Calculated properties

crystal, symmetry, case, functional, remark, result, experimental value
lutetium bismuth oxide LuBiO4, #14, -0.5% uniaxial strain along [001], HSE06, -, longest distance from Bi to its first shell of neighbours 2.116 Å, -
intermetallic Ti4CoHg, #123, -, r2SCAN, -, density of states within about 0.2 eV of the Fermi level 0.601 states/eV per atom; spin polarisation near the Fermi level 9.62 %; largest spin moment on one atom 1.223 μB, -
intermetallic Y4Zn3Ga, #166, "+3.6% uniaxial strain along [1-100], other dimensions held", PET-OMat-S (machine-learned potential), -, "energy relative to the unstrained cell 9.500 meV/atom; uniaxial stress, positive in tension 3.533 GPa", -
SrVMnP2, I-4m2, -, PET-OMat-S (machine-learned potential), -, bulk modulus 56 GPa, -
BaVS3, Pm-3m, at 4 GPa, r2SCAN, doubtful, volume 20.4 Å³ per atom, BaVS3 (P63/mmc) at ambient pressure: volume 21.97 Å³/atom (diffraction)
ICl3, P-1, at 1 GPa, HSE06+D3, doubtful, mean electron effective mass 0.58 electron masses, -
lead tin zinc telluride PbSnZn2Te4, #156, -, r2SCAN+D3(BJ), -, hole mass (harmonic mean over directions) 0.416 m_e, -
intermetallic Mo4IrRhCu2, #123, -, LDA, -, formation energy 0.06 eV per atom, -
intermetallic Mg3NiAu2, #123, -, PBEsol, without LO-TO splitting, highest zone-center phonon frequency 307 cm⁻¹, -
zinc blende GaN, -, "+1.6% uniaxial strain along [110], other dimensions held", HSE06, -, mean electron effective mass 0.19 electron masses, "unstrained GaN (zincblende, F-43m): electron mass 0.15 m_e (band edge)"
tungsten molybdenum chromium carbide W2Mo2CrC5, #38, -1.5% biaxial strain in the (001) plane, r2SCAN, -, volume 9.8 Å³ per atom, -
intermetallic Ta2Co5NiAl4, #139, -, PBEsol, -, density of states within about 0.4 eV of the Fermi level 0.605 states/eV per atom; shear modulus (Hill average) 107.7 GPa; Young's modulus (Hill average) 275.4 GPa; elastic constant C11 338.1 GPa; elastic constant C12 128.5 GPa; elastic constant C13 152.8 GPa, -